Relaxed structures from a DFT study of Pt on Si's site in Si2ON2 (Cmc21)

They can include metastable forms and reference structures, such as a clean host or a free molecule. Learned potentials proposed many of the starting structures, and made any amorphous part.

A periodic cell (N32O16PtSi31, charge -3, net moment 1 μB), relaxed in HSE06 with forces of up to 0.25 eV/Å left:
80
Lattice="8.8846 -5.5009 0 -8.8846 -5.5009 0 0 -5.5009 -9.712" pbc="T T T"
Si 2.916 -12.948 -9.703
Si -1.601 -10.169 -9.71
Si 2.82 -7.397 -9.711
O 4.466 -12.43 -9.59
Si 7.494 -10.208 -9.627
O -4.461 -12.602 -9.512
O -0.013 -9.865 -9.49
N -2.512 -14.448 -8.997
N -1.961 -11.688 -8.966
N 1.939 -11.691 -8.973
N 6.958 -11.746 -8.992
N 2.525 -8.966 -8.986
N -2.542 -8.936 -8.974
N -6.141 -8.894 -8.946
N 1.848 -6.304 -8.935
O 8.491 -10.101 -8.159
Si -1.358 -6.133 -7.373
Si -1.56 -11.815 -7.298
Si 1.601 -11.839 -7.297
Si -5.93 -9.065 -7.329
Si 2.878 -9.059 -7.308
Si 6.036 -9.08 -7.311
Si -2.813 -8.997 -7.268
Si 1.594 -6.304 -7.296
O 0.014 -12.126 -7.061
O 4.45 -9.351 -7.077
O -4.36 -9.325 -6.899
O 0.076 -6.705 -6.817
N -1.902 -10.297 -6.551
N -2.366 -7.504 -6.564
N -2.472 -13.063 -6.538
N 2.503 -13.07 -6.523
N -6.817 -10.326 -6.519
N 1.974 -10.317 -6.544
N 2.538 -7.563 -6.536
N 6.781 -10.349 -6.442
Si -1.544 -10.159 -4.872
Si 1.619 -10.175 -4.859
Si -5.981 -7.425 -4.876
Si -2.806 -7.4 -4.919
Si 2.89 -7.416 -4.877
Si 6.035 -7.412 -4.867
Si -1.581 -4.669 -4.854
Si 1.604 -4.667 -4.893
O -4.397 -7.122 -4.657
O 0.013 -4.36 -4.677
O 0.035 -9.871 -4.638
O 4.465 -7.087 -4.623
N -1.958 -11.656 -4.119
N 1.992 -11.689 -4.131
N -6.388 -8.921 -4.101
N -2.443 -8.905 -4.111
N 2.532 -8.914 -4.129
N 6.415 -8.908 -4.087
N -1.937 -6.166 -4.077
N 1.969 -6.17 -4.105
Si -2.834 -9.095 -2.431
Si 2.828 -9.082 -2.421
Si -7.335 -6.298 -2.45
Si -1.568 -6.327 -2.42
Si 1.601 -6.32 -2.433
Si 7.313 -6.318 -2.434
Si -2.887 -3.572 -2.43
Si 2.871 -3.547 -2.432
O -0.014 -12.252 -2.34
O -4.432 -9.363 -2.231
O 4.426 -9.403 -2.217
O 0.015 -6.614 -2.191
N 1.812 -10.269 -1.831
N -1.95 -10.336 -1.665
N -6.403 -7.55 -1.686
N -2.477 -7.575 -1.677
N 6.394 -7.58 -1.691
N 2.518 -7.547 -1.689
N -1.965 -4.821 -1.67
N 1.952 -4.802 -1.683
Pt 0.87 -10.087 -0.049
Si -2.89 -7.45 -0.009
Si 1.577 -4.683 -0.004
Si -2.884 -1.902 -0.019

A periodic cell (N32O16PtSi31, charge -4), relaxed in HSE06 with forces of up to 0.21 eV/Å left:
80
Lattice="8.8846 -5.5009 0 -8.8846 -5.5009 0 0 -5.5009 -9.712" pbc="T T T"
Si 2.899 -12.957 -9.7
Si 2.856 -7.402 -9.697
O -4.418 -12.629 -9.597
O 4.455 -12.441 -9.583
O -0.014 -9.861 -9.507
N -2.539 -14.457 -9.009
N -1.953 -11.689 -8.986
N 1.934 -11.69 -8.968
N 6.952 -11.71 -9.035
N 2.534 -8.982 -8.979
N -2.536 -8.928 -8.995
N -6.842 -11.78 -8.874
N -6.166 -8.896 -8.945
O 8.459 -10.101 -8.102
Si -1.289 -6.046 -7.445
Si -1.569 -11.819 -7.316
Si 1.591 -11.846 -7.296
Si -5.938 -9.074 -7.335
Si 2.869 -9.066 -7.296
Si 6.026 -9.092 -7.331
Si -2.808 -8.978 -7.288
Si 1.644 -6.313 -7.302
O 0.003 -12.128 -7.06
O 4.442 -9.359 -7.07
O -4.357 -9.313 -6.922
O 0.103 -6.717 -6.872
N -2.487 -13.066 -6.558
N -1.911 -10.299 -6.577
N -2.354 -7.494 -6.592
N 2.485 -13.078 -6.518
N -6.801 -10.33 -6.499
N 1.968 -10.33 -6.533
N 2.528 -7.591 -6.497
N 6.75 -10.359 -6.444
Si -2.813 -7.396 -4.962
Si -1.558 -10.163 -4.898
Si -5.999 -7.42 -4.871
Si 2.882 -7.428 -4.856
Si 6.024 -7.425 -4.886
Si -1.598 -4.681 -4.869
Si 1.596 -4.67 -4.89
Si 1.608 -10.178 -4.847
O 0.019 -9.871 -4.654
O -4.407 -7.12 -4.678
O -0.001 -4.373 -4.686
O 4.46 -7.096 -4.615
N -1.963 -11.668 -4.155
N -2.467 -8.91 -4.152
N 1.981 -11.687 -4.111
N -6.419 -8.91 -4.096
N 2.518 -8.92 -4.113
N 6.399 -8.92 -4.098
N -1.947 -6.176 -4.09
N 1.974 -6.166 -4.097
Si -2.858 -9.089 -2.473
Si 7.278 -6.324 -2.459
O -0.049 -12.258 -2.356
Si 2.794 -9.087 -2.4
Si -7.372 -6.277 -2.417
Si -1.564 -6.329 -2.439
Si 1.609 -6.311 -2.428
Si -2.915 -3.581 -2.44
Si 2.841 -3.521 -2.429
O -4.458 -9.312 -2.26
O 4.402 -9.426 -2.22
O 0.019 -6.581 -2.211
N 1.747 -10.24 -1.834
N -2.037 -10.358 -1.724
N -2.447 -7.59 -1.706
N 6.362 -7.587 -1.711
N -6.439 -7.542 -1.669
N 2.532 -7.531 -1.693
N -1.978 -4.826 -1.685
N 1.957 -4.797 -1.677
Pt 0.78 -10.018 -0.032
Si -2.857 -7.467 -0.039
Si -1.602 -4.665 -0.015
Si 1.581 -4.683 0.001
Si 7.499 -4.653 -0.003
Si -2.885 -1.882 -0.029

A periodic cell (N32O16PtSi31, net moment 2 μB), relaxed in HSE06:
80
Lattice="8.8846 -5.5009 0 -8.8846 -5.5009 0 0 -5.5009 -9.712" pbc="T T T"
Si -2.979 -12.855 -9.696
Si -1.555 -10.158 -9.688
Si -2.837 -7.395 -9.701
O 4.477 -12.529 -9.57
Si 7.161 -10.085 -9.599
O -4.546 -12.468 -9.506
O 0.027 -9.876 -9.455
O -0.29 -15.033 -9.024
N 2.647 -14.404 -8.977
N 1.942 -11.732 -8.988
N 2.572 -9.021 -8.99
N 1.705 -6.434 -9.005
N -1.996 -11.655 -8.936
N 6.91 -11.64 -8.913
N -2.464 -8.898 -8.935
N 6.133 -8.886 -8.932
Si 1.57 -11.886 -7.316
Si -1.571 -11.813 -7.274
Si -5.971 -9.125 -7.312
Si -2.846 -9.063 -7.262
Si 2.848 -9.118 -7.294
Si 1.508 -6.38 -7.308
Si 5.938 -9.03 -7.229
Si -1.607 -6.286 -7.244
O -0.007 -12.182 -7.07
O -4.404 -9.432 -7.01
O 4.397 -9.387 -6.906
O -0.054 -6.612 -6.934
N 2.505 -13.121 -6.557
N -6.907 -10.376 -6.587
N 1.932 -10.373 -6.561
N 2.446 -7.613 -6.555
N -2.51 -13.026 -6.501
N -1.897 -10.291 -6.509
N 6.886 -10.278 -6.509
N -2.517 -7.547 -6.507
Si 1.603 -10.221 -4.883
Si -5.998 -7.491 -4.895
Si 2.88 -7.456 -4.9
Si 1.586 -4.728 -4.913
Si -1.563 -4.64 -4.856
Si -1.531 -10.137 -4.835
Si -2.863 -7.4 -4.834
Si 6.031 -7.371 -4.825
O 0.024 -4.372 -4.663
O 0.048 -9.857 -4.588
O -4.444 -7.14 -4.597
O 4.442 -7.094 -4.622
N 1.946 -11.756 -4.164
N 2.567 -8.985 -4.153
N -1.95 -11.621 -4.052
N -6.358 -9.006 -4.146
N -2.428 -8.886 -4.064
N 6.472 -8.865 -4.081
N 1.93 -6.237 -4.139
N -1.977 -6.131 -4.081
Si 2.987 -9.081 -2.493
Si -7.239 -6.41 -2.492
Si 1.554 -6.385 -2.468
Si 2.892 -3.666 -2.473
Si -2.852 -9.048 -2.404
Si -1.585 -6.312 -2.414
Si 7.36 -6.254 -2.385
Si -2.76 -3.522 -2.415
O 0.061 -12.025 -2.181
O -4.414 -9.455 -2.221
O 4.551 -9.301 -2.197
O -0.019 -6.697 -2.21
N 2.227 -10.452 -1.788
N -6.402 -7.678 -1.716
N 2.482 -7.627 -1.713
N 1.957 -4.89 -1.702
N -1.894 -4.794 -1.654
N -1.906 -10.254 -1.597
N -2.547 -7.525 -1.647
N 6.502 -7.534 -1.637
Pt 1.319 -10.131 -0.132
Si 2.915 -7.421 -0.049
Si 1.59 -4.725 -0.024
Si 2.817 -1.988 -0.037

A periodic cell (N32O16PtSi31, charge -2, net moment 2 μB), relaxed in HSE06 with forces of up to 0.28 eV/Å left:
80
Lattice="8.8846 -5.5009 0 -8.8846 -5.5009 0 0 -5.5009 -9.712" pbc="T T T"
Si -2.969 -12.88 -9.691
Si -1.55 -10.167 -9.682
Si -2.856 -7.401 -9.688
O 4.467 -12.541 -9.554
O -4.515 -12.46 -9.531
Si 7.248 -10.084 -9.531
O 0.034 -9.881 -9.467
N 2.634 -14.432 -8.977
N 1.961 -11.721 -8.993
N 2.574 -8.99 -8.996
N 1.792 -6.348 -8.972
N -1.974 -11.674 -8.932
N 6.891 -11.663 -8.902
N -2.466 -8.915 -8.93
N 6.094 -8.915 -8.947
O -0.394 -15.105 -8.633
Si -5.982 -9.114 -7.354
Si 1.602 -11.869 -7.319
Si -1.55 -11.821 -7.272
Si -2.849 -9.066 -7.253
Si 2.839 -9.07 -7.301
Si 1.529 -6.319 -7.342
Si 5.94 -9.038 -7.239
Si -1.579 -6.277 -7.248
O 0.018 -12.144 -7.061
O -4.402 -9.408 -6.986
O 4.389 -9.338 -6.906
O -0.033 -6.588 -6.919
N 2.523 -13.106 -6.561
N -6.887 -10.347 -6.554
N 1.949 -10.347 -6.57
N 2.443 -7.574 -6.553
N -2.47 -13.045 -6.497
N -1.91 -10.308 -6.501
N 6.822 -10.31 -6.473
N -2.469 -7.565 -6.492
Si 1.633 -10.208 -4.88
Si -5.99 -7.484 -4.906
Si 2.887 -7.431 -4.913
Si 1.598 -4.708 -4.905
Si -1.518 -10.15 -4.83
Si -2.84 -7.413 -4.827
Si 6.043 -7.374 -4.824
Si -1.568 -4.648 -4.849
O 4.46 -7.07 -4.65
O 0.021 -4.376 -4.661
O 0.06 -9.862 -4.617
O -4.422 -7.156 -4.609
N 1.958 -11.757 -4.203
N 2.59 -8.952 -4.185
N -6.358 -8.984 -4.129
N 6.476 -8.867 -4.07
N 1.956 -6.21 -4.126
N -1.964 -6.141 -4.063
N -1.956 -11.62 -4.039
N -2.402 -8.896 -4.048
Si 2.948 -9.092 -2.496
Si -7.238 -6.358 -2.506
Si 1.601 -6.362 -2.453
Si 2.902 -3.613 -2.453
Si -2.818 -9.066 -2.378
Si -1.56 -6.313 -2.4
Si 7.381 -6.274 -2.368
Si -2.783 -3.525 -2.406
O 0.053 -12.169 -2.282
O -4.396 -9.426 -2.222
O 4.538 -9.312 -2.223
O 0.014 -6.65 -2.206
N 2.12 -10.392 -1.925
N -6.383 -7.63 -1.711
N 2.534 -7.588 -1.727
N 1.977 -4.854 -1.697
N -1.88 -10.272 -1.564
N -2.497 -7.54 -1.636
N 6.485 -7.541 -1.627
N -1.905 -4.798 -1.645
Pt 1.071 -10.056 -0.243
Si 2.9 -7.481 -0.03
Si 1.617 -4.708 -0.017
Si 2.806 -1.911 -0.02

A periodic cell (N32O16PtSi31, charge -2), relaxed in HSE06 with forces of up to 0.14 eV/Å left:
80
Lattice="8.8846 -5.5009 0 -8.8846 -5.5009 0 0 -5.5009 -9.712" pbc="T T T"
Si -2.975 -12.88 -9.685
Si -1.552 -10.16 -9.679
Si -2.851 -7.388 -9.689
O 4.474 -12.517 -9.569
O -4.528 -12.468 -9.525
Si 7.278 -10.082 -9.527
O 0.034 -9.878 -9.466
N 2.636 -14.412 -8.985
N 1.957 -11.718 -8.993
N 2.588 -9.006 -8.998
N 1.724 -6.4 -8.992
N -1.983 -11.666 -8.931
N 6.905 -11.657 -8.896
N -2.467 -8.905 -8.929
N 6.111 -8.914 -8.944
O -0.356 -15.073 -8.652
Si -5.989 -9.109 -7.367
Si 1.515 -6.329 -7.351
Si 1.598 -11.871 -7.321
Si -1.554 -11.818 -7.271
Si -2.855 -9.063 -7.254
Si 2.841 -9.078 -7.303
Si 5.943 -9.038 -7.239
Si -1.584 -6.279 -7.24
O 0.013 -12.143 -7.058
O -4.409 -9.406 -6.99
O 4.392 -9.339 -6.901
O -0.04 -6.59 -6.905
N 2.516 -13.106 -6.557
N -6.886 -10.355 -6.568
N 1.946 -10.35 -6.569
N 2.44 -7.58 -6.558
N -2.474 -13.042 -6.496
N -1.911 -10.302 -6.501
N 6.826 -10.306 -6.471
N -2.478 -7.562 -6.49
Si 1.631 -10.212 -4.88
Si -5.991 -7.486 -4.904
Si 2.883 -7.438 -4.914
Si 1.601 -4.712 -4.916
Si -1.521 -10.145 -4.831
Si -2.843 -7.41 -4.823
Si 6.04 -7.371 -4.824
Si -1.566 -4.644 -4.846
O 4.455 -7.074 -4.65
O 0.024 -4.376 -4.665
O 0.059 -9.863 -4.612
O -4.425 -7.156 -4.602
N 1.964 -11.754 -4.193
N 2.587 -8.959 -4.176
N -6.354 -8.992 -4.133
N 6.479 -8.862 -4.068
N 1.95 -6.214 -4.133
N -1.968 -6.136 -4.06
N -1.96 -11.615 -4.039
N -2.401 -8.891 -4.044
Si 2.952 -9.091 -2.486
Si -7.233 -6.365 -2.498
Si 1.598 -6.363 -2.458
Si 2.908 -3.623 -2.457
Si -2.811 -9.064 -2.374
Si -1.563 -6.309 -2.397
Si 7.389 -6.269 -2.371
Si -2.778 -3.517 -2.403
O 0.059 -12.17 -2.296
O -4.389 -9.433 -2.223
O 4.542 -9.303 -2.219
O 0.011 -6.653 -2.207
N 2.134 -10.402 -1.891
N -6.381 -7.642 -1.714
N 2.535 -7.585 -1.73
N 1.976 -4.858 -1.699
N -1.849 -10.26 -1.567
N -2.502 -7.535 -1.631
N 6.493 -7.532 -1.627
N -1.904 -4.793 -1.643
Pt 1.055 -10.099 -0.256
Si 2.905 -7.47 -0.031
Si 1.615 -4.71 -0.019
Si 2.794 -1.926 -0.021

A periodic cell (N32O16PtSi31, charge +2), relaxed in DD-RSH-CAM with forces of up to 0.22 eV/Å left:
80
Lattice="8.8846 -5.5009 0 -8.8846 -5.5009 0 0 -5.5009 -9.712" pbc="T T T"
Si -1.568 -10.205 -9.702
Si 7.062 -10.167 -9.698
O 4.491 -12.655 -9.563
O -4.498 -12.578 -9.548
O 0.007 -9.95 -9.486
O -0.267 -15.082 -9.411
N 1.893 -6.256 -8.968
N -2.643 -14.41 -8.931
N -1.996 -11.686 -8.933
N 1.998 -11.698 -8.945
N 6.893 -11.67 -8.935
N -6.243 -8.924 -8.925
N -2.436 -8.935 -8.931
N 2.461 -8.934 -8.949
Si -1.565 -11.834 -7.276
Si 1.576 -11.848 -7.28
Si -2.811 -9.082 -7.265
Si 2.842 -9.09 -7.273
Si -1.61 -6.301 -7.264
Si -5.941 -9.113 -7.185
Si 5.962 -9.049 -7.237
Si 1.539 -6.342 -7.234
O 0.01 -12.146 -7.105
O -0.028 -6.561 -7.076
O -4.388 -9.387 -7.041
O 4.4 -9.339 -7.009
N -2.474 -13.066 -6.503
N 2.486 -13.105 -6.523
N 1.957 -10.352 -6.519
N -6.901 -10.349 -6.525
N -1.921 -10.331 -6.508
N 6.876 -10.311 -6.516
N -2.465 -7.575 -6.514
N 2.439 -7.591 -6.52
Si 1.576 -10.196 -4.855
Si -6 -7.457 -4.853
Si -2.862 -7.433 -4.851
Si 2.885 -7.434 -4.864
Si -1.588 -4.682 -4.856
Si 1.556 -4.707 -4.851
Si -1.552 -10.178 -4.842
Si 6.031 -7.42 -4.838
O -0.007 -4.438 -4.668
O 0.021 -9.912 -4.602
O -4.441 -7.186 -4.636
O 4.449 -7.159 -4.637
N -1.955 -11.671 -4.072
N 1.978 -11.704 -4.091
N -6.429 -8.955 -4.109
N -2.452 -8.924 -4.089
N 2.498 -8.945 -4.106
N 6.448 -8.913 -4.084
N -1.994 -6.169 -4.086
N 1.971 -6.202 -4.093
Si 2.965 -9.04 -2.479
Si -7.305 -6.413 -2.459
Si 2.855 -3.643 -2.456
Si -2.897 -9.053 -2.446
Si 1.536 -6.359 -2.443
Si -1.592 -6.334 -2.428
Si 7.305 -6.291 -2.413
Si -2.792 -3.565 -2.425
O -4.462 -9.347 -2.233
O 4.506 -9.276 -2.203
O -0.022 -6.643 -2.226
O 0.018 -11.912 -2.136
N 2.195 -10.433 -1.698
N -6.476 -7.666 -1.684
N -2.497 -7.575 -1.655
N 1.98 -4.888 -1.662
N -1.956 -4.839 -1.653
N -2.059 -10.325 -1.646
N 2.418 -7.638 -1.647
N 6.508 -7.59 -1.645
Si 2.867 -1.989 -0.057
Pt 1.435 -10.063 -0.021
Si -2.92 -7.391 -0.004
Si 2.933 -7.36 -0.042
Si 1.567 -4.706 -0.005
Si -2.812 -1.961 0

A periodic cell (N32O16PtSi31, charge +1, net moment 1 μB), relaxed in DD-RSH-CAM with forces of up to 0.16 eV/Å left:
80
Lattice="8.8846 -5.5009 0 -8.8846 -5.5009 0 0 -5.5009 -9.712" pbc="T T T"
Si -2.943 -12.869 -9.7
Si -1.557 -10.178 -9.691
Si -2.839 -7.431 -9.699
O 4.455 -12.688 -9.569
O -4.516 -12.532 -9.556
Si 7.115 -10.107 -9.621
O 0.025 -9.945 -9.495
O -0.287 -15.072 -9.131
N 2.554 -14.457 -8.95
N 1.982 -11.727 -8.966
N 2.497 -8.968 -8.966
N 1.842 -6.309 -8.987
N -2.009 -11.658 -8.924
N 6.854 -11.641 -8.912
N -2.424 -8.906 -8.923
N 6.174 -8.883 -8.918
Si 1.567 -11.871 -7.303
Si -1.578 -11.812 -7.269
Si -5.986 -9.133 -7.264
Si -2.839 -9.065 -7.264
Si 2.838 -9.101 -7.283
Si 1.518 -6.356 -7.266
Si -1.625 -6.288 -7.252
Si 5.945 -9.027 -7.224
O -0.007 -12.124 -7.098
O -4.414 -9.371 -7.073
O 4.391 -9.327 -6.958
O -0.051 -6.564 -7.05
N 2.468 -13.131 -6.546
N -2.482 -13.042 -6.489
N -6.894 -10.38 -6.539
N 1.96 -10.373 -6.546
N -1.942 -10.31 -6.493
N 6.863 -10.293 -6.503
N -2.484 -7.564 -6.498
N 2.415 -7.608 -6.534
Si 1.591 -10.221 -4.881
Si -6.005 -7.494 -4.887
Si 2.882 -7.459 -4.884
Si -1.578 -4.663 -4.853
Si 1.574 -4.734 -4.872
Si -1.547 -10.158 -4.831
Si -2.864 -7.419 -4.835
Si 6.037 -7.393 -4.822
O 0.009 -4.448 -4.676
O 0.034 -9.918 -4.62
O -4.448 -7.201 -4.639
O 4.447 -7.162 -4.645
N 1.968 -11.743 -4.144
N -6.404 -8.989 -4.121
N 2.524 -8.977 -4.131
N -2.421 -8.896 -4.062
N 6.491 -8.876 -4.073
N 1.966 -6.231 -4.106
N -2.01 -6.141 -4.074
N -1.96 -11.638 -4.039
Si 2.987 -9.073 -2.495
Si -7.252 -6.415 -2.495
Si 1.548 -6.38 -2.45
Si 2.88 -3.659 -2.464
Si -2.862 -9.039 -2.413
Si -1.592 -6.309 -2.418
Si 7.341 -6.252 -2.377
Si -2.762 -3.526 -2.416
O -4.429 -9.37 -2.237
O 4.542 -9.244 -2.231
O -0.022 -6.629 -2.235
O 0.063 -11.901 -2.138
N 2.287 -10.48 -1.75
N -6.453 -7.682 -1.699
N 2.408 -7.673 -1.675
N 2 -4.907 -1.676
N -1.975 -10.274 -1.599
N -2.505 -7.543 -1.64
N 6.521 -7.55 -1.627
N -1.936 -4.808 -1.644
Pt 1.341 -10.156 -0.121
Si 2.855 -1.992 -0.055
Si 2.887 -7.445 -0.042
Si 1.589 -4.73 -0.016

A periodic cell (N32O16PtSi31), relaxed in DD-RSH-CAM with forces of up to 0.25 eV/Å left:
80
Lattice="8.8846 -5.5009 0 -8.8846 -5.5009 0 0 -5.5009 -9.712" pbc="T T T"
Si -2.959 -12.858 -9.685
Si -1.552 -10.163 -9.682
Si -2.853 -7.42 -9.692
O 4.435 -12.725 -9.599
O -4.528 -12.521 -9.547
Si 7.162 -10.09 -9.549
O 0.036 -9.949 -9.504
N 2.489 -14.483 -8.98
N 1.983 -11.74 -8.987
N 2.51 -8.972 -8.987
N 1.804 -6.306 -9.011
O -0.296 -15.184 -8.917
N -2.017 -11.64 -8.916
N 6.789 -11.631 -8.883
N -2.414 -8.893 -8.912
N 6.167 -8.864 -8.904
Si 1.577 -11.875 -7.323
Si -1.575 -11.796 -7.263
Si -6.021 -9.145 -7.32
Si -2.859 -9.059 -7.259
Si 2.836 -9.087 -7.303
Si 1.491 -6.346 -7.309
Si 5.945 -9.009 -7.214
Si -1.642 -6.279 -7.244
O -0.003 -12.093 -7.102
O -4.435 -9.367 -7.107
O 4.388 -9.288 -6.95
O -0.074 -6.57 -7.031
N 2.467 -13.142 -6.566
N 1.976 -10.376 -6.57
N 2.4 -7.599 -6.557
N -2.46 -13.029 -6.475
N -6.899 -10.389 -6.55
N -1.956 -10.3 -6.477
N 6.835 -10.289 -6.481
N -2.496 -7.562 -6.483
Si 1.614 -10.227 -4.9
Si -6.012 -7.513 -4.909
Si 2.892 -7.464 -4.91
Si 1.582 -4.75 -4.888
Si -1.531 -10.139 -4.821
Si -2.867 -7.414 -4.821
Si 6.057 -7.367 -4.808
Si -1.576 -4.652 -4.846
O 4.461 -7.14 -4.671
O 0.015 -4.463 -4.679
O 0.054 -9.903 -4.645
O -4.454 -7.22 -4.636
N 1.956 -11.764 -4.184
N 2.565 -8.988 -4.167
N -6.39 -9.01 -4.134
N 6.531 -8.845 -4.063
N 1.968 -6.247 -4.119
N -2.027 -6.123 -4.061
N -1.94 -11.613 -4.011
N -2.394 -8.878 -4.037
Si 3.008 -9.108 -2.511
Si -7.178 -6.369 -2.505
Si 1.556 -6.396 -2.462
Si 2.893 -3.663 -2.471
Si -2.839 -9.035 -2.384
Si -1.597 -6.292 -2.408
Si -2.729 -3.485 -2.409
O 4.58 -9.136 -2.258
Si 7.394 -6.219 -2.345
O -4.409 -9.386 -2.244
O -0.025 -6.613 -2.246
O 0.117 -11.854 -2.114
N 2.393 -10.5 -1.809
N -6.443 -7.694 -1.716
N 2.392 -7.696 -1.698
N 2.012 -4.918 -1.691
N -1.92 -10.241 -1.555
N -2.51 -7.522 -1.626
N 6.572 -7.522 -1.603
N -1.932 -4.788 -1.637
Pt 1.272 -10.177 -0.214
Si 2.861 -7.498 -0.058
Si 2.832 -1.966 -0.064
Si 1.605 -4.738 -0.029

A periodic cell (N32O16PtSi31, charge -1, net moment 1 μB), relaxed in DD-RSH-CAM with forces of up to 0.14 eV/Å left:
80
Lattice="8.8846 -5.5009 0 -8.8846 -5.5009 0 0 -5.5009 -9.712" pbc="T T T"
Si -2.972 -12.861 -9.679
Si -1.552 -10.159 -9.677
Si -2.849 -7.405 -9.688
O 4.462 -12.632 -9.605
O -4.535 -12.519 -9.539
Si 7.187 -10.088 -9.529
O 0.035 -9.938 -9.5
N 2.55 -14.405 -8.968
N 1.984 -11.717 -8.982
N 2.545 -9 -8.984
N 1.748 -6.39 -8.996
N -2.017 -11.641 -8.914
N 6.822 -11.639 -8.876
N -2.424 -8.891 -8.912
N 6.148 -8.873 -8.908
O -0.32 -15.177 -8.836
Si 1.589 -11.868 -7.32
Si -1.568 -11.795 -7.263
Si -6.005 -9.108 -7.344
Si 2.837 -9.081 -7.298
Si -2.853 -9.048 -7.252
Si 1.503 -6.34 -7.329
Si 5.943 -9.01 -7.215
Si -1.614 -6.269 -7.235
O 0.003 -12.085 -7.1
O -4.419 -9.346 -7.063
O -0.058 -6.543 -6.964
O 4.391 -9.28 -6.931
N -6.873 -10.373 -6.564
N 1.977 -10.366 -6.561
N 2.477 -13.12 -6.547
N -2.454 -13.029 -6.475
N -1.947 -10.296 -6.479
N 6.825 -10.289 -6.471
N -2.47 -7.557 -6.476
N 2.403 -7.596 -6.549
Si 1.626 -10.225 -4.888
Si -5.997 -7.5 -4.901
Si 2.884 -7.457 -4.909
Si 1.599 -4.733 -4.908
Si -1.527 -10.142 -4.821
Si -2.847 -7.41 -4.816
Si 6.049 -7.368 -4.811
Si -1.564 -4.644 -4.844
O 4.457 -7.142 -4.673
O 0.026 -4.441 -4.692
O 0.057 -9.921 -4.641
O -4.432 -7.218 -4.63
N 1.986 -11.752 -4.178
N 2.558 -8.971 -4.16
N -6.378 -8.998 -4.129
N 6.529 -8.843 -4.059
N 1.973 -6.226 -4.124
N -2.007 -6.119 -4.054
N -1.973 -11.603 -4.016
N -2.373 -8.873 -4.029
Si 2.986 -9.093 -2.495
Si -7.191 -6.363 -2.497
Si 1.581 -6.374 -2.461
Si 2.904 -3.641 -2.463
Si -2.819 -9.041 -2.374
Si -1.58 -6.291 -2.399
Si 7.392 -6.238 -2.357
Si -2.744 -3.492 -2.405
O 4.57 -9.181 -2.259
O 0.091 -11.981 -2.233
O -4.393 -9.386 -2.245
O -0.006 -6.604 -2.241
N 2.31 -10.462 -1.831
N -6.42 -7.675 -1.709
N 2.453 -7.639 -1.709
N 2.009 -4.89 -1.691
N -2.497 -7.524 -1.619
N 6.552 -7.526 -1.606
N -1.929 -4.788 -1.632
N -1.889 -10.248 -1.55
Pt 1.224 -10.158 -0.211
Si 2.887 -7.471 -0.041
Si 1.612 -4.727 -0.023
Si 2.805 -1.961 -0.035

A periodic cell (N32O16PtSi31, charge -2), relaxed in DD-RSH-CAM with forces of up to 0.12 eV/Å left:
80
Lattice="8.8846 -5.5009 0 -8.8846 -5.5009 0 0 -5.5009 -9.712" pbc="T T T"
Si -2.975 -12.888 -9.686
O 4.488 -12.5 -9.67
Si -1.571 -10.167 -9.679
Si -2.856 -7.399 -9.699
O -4.53 -12.53 -9.542
Si 7.227 -10.117 -9.538
O 0.016 -9.929 -9.499
N 1.987 -11.7 -8.973
N 2.537 -8.986 -8.98
N 1.761 -6.37 -8.981
N 2.726 -14.363 -8.933
N -2.01 -11.664 -8.923
N 6.863 -11.668 -8.884
N -2.472 -8.907 -8.919
N 6.139 -8.909 -8.932
O -0.357 -15.178 -8.747
Si 1.603 -11.862 -7.311
Si -1.555 -11.812 -7.273
Si -5.956 -9.074 -7.34
Si 2.83 -9.062 -7.294
Si 1.526 -6.297 -7.337
Si -2.849 -9.053 -7.239
Si 5.942 -9.031 -7.234
Si -1.583 -6.268 -7.243
O 0.014 -12.096 -7.099
O -4.389 -9.352 -6.933
O 4.388 -9.286 -6.935
O -0.034 -6.527 -6.939
N -6.856 -10.34 -6.552
N 1.965 -10.345 -6.554
N 2.491 -13.097 -6.523
N -2.455 -13.045 -6.491
N -1.921 -10.307 -6.496
N 6.814 -10.304 -6.469
N -2.438 -7.563 -6.478
N 2.418 -7.57 -6.547
Si 1.631 -10.218 -4.874
Si -5.988 -7.485 -4.887
Si 2.872 -7.443 -4.905
Si 1.606 -4.71 -4.907
Si -1.526 -10.16 -4.83
Si -2.835 -7.42 -4.823
Si 6.036 -7.385 -4.826
Si -1.563 -4.651 -4.848
O 4.451 -7.141 -4.677
O 0.024 -4.426 -4.688
O 0.053 -9.932 -4.63
O -4.414 -7.211 -4.625
N 2.002 -11.74 -4.179
N 2.54 -8.947 -4.153
N -6.379 -8.98 -4.114
N 6.502 -8.864 -4.065
N 1.976 -6.203 -4.115
N -1.987 -6.134 -4.056
N -2.001 -11.614 -4.037
N -2.377 -8.892 -4.036
Si 2.944 -9.083 -2.472
Si -7.232 -6.357 -2.497
O 0.056 -12.126 -2.38
Si -2.817 -9.063 -2.378
Si 1.592 -6.358 -2.447
Si -1.574 -6.303 -2.398
Si 7.386 -6.275 -2.383
Si 2.898 -3.618 -2.448
Si -2.778 -3.511 -2.408
O 4.539 -9.217 -2.262
O -4.395 -9.383 -2.241
O 0.001 -6.598 -2.231
N 2.201 -10.433 -1.873
N -6.417 -7.651 -1.701
N 2.47 -7.607 -1.698
N 1.995 -4.865 -1.682
N -1.882 -10.277 -1.565
N 6.541 -7.552 -1.618
N -2.485 -7.545 -1.625
N -1.948 -4.804 -1.635
Pt 1.082 -10.211 -0.262
Si 2.925 -7.461 -0.013
Si 1.604 -4.715 -0.01
Si 2.789 -1.934 -0.023
